When TiTaC2 (P4/mmm) is calculated with r²SCAN, the density of states within about 0.2 eV of the Fermi level is 0.280 states/eV per atom and the mean Fermi velocity is 7.212 10⁵ m/s.

When KLaNb2Se6 (P4/mmm) is calculated with PBE, the volume is 26 Å³/atom.

When BrCs2I (Fm-3m) is calculated with PBEsol, the shear modulus (Hill average) is 6.90 GPa, the Young's modulus (Hill average) is 17.75 GPa, the elastic constant C11 is 26.91 GPa, the elastic constant C12 is 7.42 GPa and the elastic constant C44 is 5.45 GPa.

We ran GW (G0W0 from PBEsol) on O4TaY (P-4m2) and found that its computed smallest direct gap is 4.176 eV. In the lab, O4TaY (C2/c) shows a band gap of 5.0 eV (transmittance).

When Ag6GaSn (Pmm2) is calculated with PET-MAD-S 1.6 (machine-learned potential), the shear modulus (Hill average) is 22.79 GPa and the Young's modulus (Hill average) is 62.32 GPa.

When AlAsIn3P3 (Pmmm) is calculated with PBE, the lattice constant a is 3.850 Å, the lattice constant b is 5.517 Å, the lattice constant c is 7.832 Å, the density is 5.383 g/cm³ and the mean distance to the nearest neighbour is 2.657 Å.

When zinc blende GeSi (biaxial ε_∥ = -0.8%, (001) plane) is calculated with PBEsol (remark: without LO-TO splitting), the highest zone-center phonon is 411 cm-1. Measurements on Si0.5Ge0.5 (diamond-type random alloy, Fd-3m) find a highest zone-centre phonon of 490 cm⁻¹ (film, 300 K, Raman scattering).

We ran PET-MAD-S 1.6 (machine-learned potential) on GaSc2AlB2N6 (Cm) and found that its volume is 10 Å³/atom.

We ran rev-vdW-DF2 on BaBr4Ge (P4/nmm) and found that its formation energy is -1.6 eV/atom.

When ScZrRu3Ni3 (P-4m2) (+1.6% uniaxial strain along [110], other dimensions held) is calculated with PBEsol, the density of states within about 0.2 eV of the Fermi level is 1.025 states/eV per atom, the energy relative to the unstrained cell is 3.273 meV/atom and the uniaxial stress, positive in tension is 4.979 GPa.

When GeTi2O6 (C2) is calculated with MACE-MPA-0 (machine-learned potential), the shear modulus (Hill average) is 17.02 GPa, the Young's modulus (Hill average) is 39.46 GPa, the Poisson's ratio (Hill average) is 0.160, the longitudinal speed of sound in a polycrystal is 3.957 km/s, the transverse speed of sound in a polycrystal is 2.518 km/s and the elastic Debye temperature is 313.5 K.

When Cu2Se4SnZn (I-42m) ((100) in-plane biaxial strain of +1.5%, no out-of-plane cell relaxation) is calculated with PET-MAD-S 1.6 (machine-learned potential) (remark: without LO-TO splitting), the highest zone-center phonon is 208 cm-1. When unstrained Cu2Se4SnZn (I-4) is measured, the highest zone-centre phonon is 236 cm⁻¹ (powder, Raman).

We ran rev-vdW-DF2 on Al2Cu5Pt (R-3m) and found that its volume is 13 Å³/atom.

We ran PBEsol on Co11Pd (Pmm2) (at 10 gigapascals) and found that its lattice constant a is 2.464 Å, its lattice constant b is 11.86 Å, its lattice constant c is 4.250 Å, its density is 10.10 g/cm³, its mean distance to the nearest neighbour is 2.394 Å and its mean distance from the Pd site to its 12 nearest neighbours is 2.487 Å.

When In2Ga3AlN6 (Cm) (+1.5% biaxial strain in the (100) plane, other dimensions held) is calculated with BLYP (remark: doubtful), the hole mass (harmonic mean over directions) is 0.345 m_e.

When rhombohedral In2O3 is calculated with optB88-vdW (remark: doubtful: it includes the strain energy of another functional's geometry), the energy relative to the Ia-3 structure is 20.87 meV/atom.

We ran WC on NiO (R-3m) and found that its volume is 9 Å³/atom. Experimentally, NiO (Fm-3m) has a volume of 9.11 Å³/atom (diffraction).

We ran PBEsol on FeNi3 (R-3m) (biaxial ε_∥ = +1%, (0001) plane) and found that its volume is 11 Å³/atom. Experimentally, unstrained FeNi3 (Pm-3m) has a volume of 11.14 Å³/atom (diffraction).

When K6NBr3 (Fm-3m) is calculated with PBEsol+D3 (remark: doubtful), the elastic constant C11 is 38.77 GPa, the elastic constant C12 is 4.47 GPa and the elastic constant C44 is -2.16 GPa.

We ran PET-MAD-S 1.6 (machine-learned potential) on F2INa (R-3m) and found that its volume is 25 Å³/atom.

We ran PBEsol on Co4NiSi10 (Immm) (-0.8% biaxial strain in the (001) plane) and found that its volume is 13 Å³/atom.

We ran PBEsol on RuSi (P213) (constrained to the CoSi lattice) and found that its bulk modulus is 572 GPa.

We ran PBE on C2TeZn5 (P-62m) and found that its volume is 17 Å³/atom.

We ran PBEsol on Al3As2P3SbTl3 (P31m) (at 4 gigapascals) and found that its change in volume is -5.601 %.